DFT results

Within r²SCAN, TiPd<sub>2</sub> [I4/mmm] (under uniaxial strain of +3% in the [100] direction, other dimensions fixed) is found to have an electronic density of states near the Fermi level (within about 0.2 eV) of 0.628 states/eV per atom, an average electron speed at the Fermi level of 3.415 10⁵ m/s, an E<sub>strain</sub> of 6.265 meV per atom and a uniaxial stress (tension positive) of 4.958 GPa.

Li<sub>2</sub>MgY<sub>3</sub>S<sub>6</sub> [C2/m] was studied in PET-OMat-S (machine-learned potential), where its Hill-averaged shear modulus G<sub>H</sub> equals 36.63 GPa, its E<sub>VRH</sub> equals 91.52 GPa, its Poisson's ratio ν<sub>H</sub> in the Hill approximation equals 0.249, its longitudinal sound velocity v<sub>l</sub> (polycrystalline) equals 5.631 km/s, its polycrystalline transverse sound velocity equals 3.255 km/s and its elastic-constant Debye temperature T<sub>D</sub> equals 397.0 K.

In experiments on Nb2O5 (phase not stated), the formation enthalpy is -1898.7 kJ/mol. Within LDA, diniobium pentoxide [Pmma] (remark: doubtful: it includes the strain energy of another functional's geometry) is found to have a formation enthalpy of -3.0 eV atom⁻¹.

Within HSE06+D3(BJ), MnNbS4 [P2/m] is found to have an electronic density of states near the Fermi level (within about 0.2 eV) of 0.157 states/eV per atom, a spin polarisation of the electronic states near the Fermi level of 58.64 % and a highest spin magnetic moment among all atomic sites of 3.796 μB.

Ni4GaSn2Sb [I4/mmm] was studied in r²SCAN, where its formation enthalpy equals 0.2 eV atom⁻¹.

Ba3In2O5Se [P4/mmm] was studied in PBEsol, where its lattice parameter a equals 4.212 Å, its lattice constant c equals 11.49 Å, its crystallographic density D<sub>x</sub> equals 6.518 g/cm3 and its average nearest-neighbor distance equals 2.409 Å.

LaTiNbO<sub>6</sub> [P-31c] was studied in SevenNet-l3i5 (machine-learned potential), where its Hill-averaged shear modulus G<sub>H</sub> equals 53.02 GPa, its E<sub>VRH</sub> equals 140.3 GPa, its C<sub>11</sub> equals 248.8 GPa, its C<sub>12</sub> equals 124.4 GPa, its C<sub>13</sub> equals 87.40 GPa and its C<sub>33</sub> equals 151.2 GPa.

When C8H6Br4 (P-1) is measured, a = 4.354, b = 7.367, c = 8.714 Å (single crystal, 100 K, single-crystal X-ray diffraction, on the paper's own axes). C8H6Br4 [P-1] (at 6 GPa) was studied in HSE06+D3, where its lattice parameter a equals 3.874 Å, its b lattice parameter equals 6.856 Å, its lattice constant c equals 8.124 Å, its crystallographic density D<sub>x</sub> equals 3.360 g/cm3, its average nearest-neighbor distance equals 1.331 Å and its smallest first-neighbour distance of carbon equals 1.078 Å.